Computed values

crystal	symmetry	case	method	remark	result	experiment
yttrium tetraboride (YB$_4$)	P4/mbm, #127	-	PBE	doubtful: it includes the strain energy of another functional's geometry	ΔE$_f$ -0.61 eV atom⁻¹	formation enthalpy -261.7 kJ/mol (UB4 type, 298 K, reaction calorimetry with Pt)
ordered Zr$_{0.5}$Ti$_{0.5}$O$_2$	I-4m2, #119	-0.5% strain applied along the [110] axis	SevenNet-l3i5 (machine-learned potential)	without LO-TO splitting	highest phonon wavenumber at q = 0 (without LO–TO splitting) 641 1/cm	unstrained Zr0.5Ti0.5O2 (zirconium titanate, Zr/Ti disordered, Pbcn): highest zone-centre phonon 790 cm⁻¹ (powder, Raman spectroscopy)
Y$_4$Fe$_9$Si$_5$	R3m, #160	-	PBE	-	lattice parameter along the a axis 5.150 Å; lattice parameter c 34.57 Å	-
LaPtGe	I4$_1$md, #109	-	PBE	-	density of states within about 0.2 eV of the Fermi energy 0.630 states/eV per atom	-
TiNi$_4$Al	F-43m, #216	(001) biaxial strain, ε = -2.4%	MEAM (force field)	-	mean atomic volume 12.0 Å^3/atom	-
MgMnTe$_2$	R3m, #160	-	PET-OMat-S (machine-learned potential)	not the ground state	ΔE$_f$ -0.49 eV atom⁻¹	-
TiNiSi$_4$	Amm2, #38	-	MACE-MPA-0 (machine-learned potential)	without LO-TO splitting	highest phonon wavenumber at q = 0 (without LO–TO splitting) 345 1/cm	-
BaSi$_6$N$_8$	Imm2, #44	+1% equibiaxial strain in (100), other strain components zero	MACE-MPA-0 (machine-learned potential)	-	energy difference ΔE with respect to the unstrained lattice 2.830 meV/atom; average in-plane stress (tensile positive) 3.627 GPa	-
LiCdAsO4	I-4	on the lattice of LiMnAsO4	PBE	-	mean nearest-neighbour distance 1.819 Å; average distance from the Cd site to its 4 nearest neighbors 2.202 Å	-
ordered W$_{0.5}$Mo$_{0.5}$O$_3$	Cmcm, #63	ordered, space group Cmcm, 67% unlike pairs	PET-OMAD-S (machine-learned potential)	-	total energy with respect to the Pmm2-ordered phase 1.693 meV/atom	-
vanadium ditelluride (VTe$_2$)	-	free-standing 2D crystal	PBEsol	-	spin polarization around the Fermi energy -22.32 %	-
PtPdTe$_2$Se$_2$	Pm, #6	-	r2SCAN	doubtful: it includes the strain energy of another functional's geometry	ΔE$_f$ -0.38 eV atom⁻¹	-
ScInSe2Te	-	sheet	PBE	doubtful: differences from other cells or methods may come from unequal k-meshes, smearings or other settings; without LO-TO splitting	highest phonon wavenumber at q = 0 (without LO–TO splitting) 256 1/cm	-
ordered In$_{0.4}$Al$_{0.6}$P$_{0.6}$As$_{0.4}$	R3m, #160	(0001) biaxial strain, ε = +2.4%	PBEsol	-	lattice parameter along the a axis 4.142 Å; lattice parameter c 48.78 Å; density 3.804 g cm⁻³; mean nearest-neighbour distance 2.428 Å; shortest As–neighbor distance in the first coordination shell 2.506 Å; maximum distance from As to its first-shell neighbors 2.636 Å	-
PtNi$_3$Si$_4$	R3, #146	-	PBEsol	-	density of states within about 0.2 eV of the Fermi energy 0.382 states/eV per atom	-
La2ZnTi3O10	I-4m2	at 12 GPa	r2SCAN+rVV10	-	theoretical minimum direct band gap 2.568 eV	-
LuPb2AsO6	P4/mmm	at 5 GPa	PET-MAD-S 1.6 (machine-learned potential)	-	mean atomic volume 12.9 Å^3/atom	-
WSSe	-	sheet	HSE03	doubtful	WF 4.24 eV	-
Li2AuNbO4	P-6m2	-	MACE-MPA-0 (machine-learned potential)	-	frequency of the lowest Γ-point optical mode (negative values denote imaginary frequencies) -43.43 1/cm	-
Ti2Ni2AlSb	R3m	+1.6% biaxial strain in the (0001) plane	LDA	doubtful	hole conductivity effective mass (directional harmonic mean) 0.921 m_e	-
Pb2HfSnO6	I4mm	at 2 GPa	PBEsol	-	theoretical minimum direct band gap 2.618 eV	-
ZrMo$_3$N$_4$	C2/m, #12	-	PBEsol	-	average distance from the Mo site to its 6 nearest neighbors 2.197 Å	-
SnNbS$_2$Se$_2$	P3m1, #156	-	rVV10	-	density of states within about 0.2 eV of the Fermi energy 0.532 states/eV per atom	-
boron antimonide (BSb)	P6$_3$/mmc, #194	-	optB88-vdW	-	mean atomic volume 24.1 Å^3/atom	-
HfVN$_2$	P-6m2, #187	-	PBE	-	density of states within about 0.2 eV of the Fermi energy 0.440 states/eV per atom	-
LuInGa$_2$O$_6$	P-3m1, #164	-	SevenNet-0+D3(BJ) (machine-learned potential)	-	K$_0$ 171 GPa	-
germanium selenide (GeSe)	-	free-standing 2D crystal, uniaxially strained by +1.6% along a shortest lattice vector	WC	-	ionization potential (IP) 4.44 eV	-
ordered Cd$_{0.5}$Zn$_{0.5}$S$_{0.5}$Se$_{0.5}$	P-6m2, #187	keeping the GeZnSSe lattice	HSE03	-	theoretical minimum direct band gap 1.464 eV	Cd0.5Zn0.5S0.5Se0.5 (wurtzite, P63mc): band gap 2.43 eV (film, 300 K, optical transmission)
Na$_2$ZrMoO$_6$	R3, #146	-	PBE	doubtful	average electron effective mass 0.84 m_e	-
GeSi2N4	Pm	+2% uniaxial strain along [010], other dimensions held	GFN1-xTB (tight binding)	-	energy difference ΔE with respect to the unstrained lattice 4.855 meV/atom; uniaxial tensile stress (negative in compression) 6.525 GPa	-
ScBi$_2$GaO$_6$	R3, #146	-	LAK	-	average electron effective mass 0.60 m_e	-
Ca4AlBi	P4mm	-	r2SCAN	-	mean atomic volume 33.2 Å^3/atom	-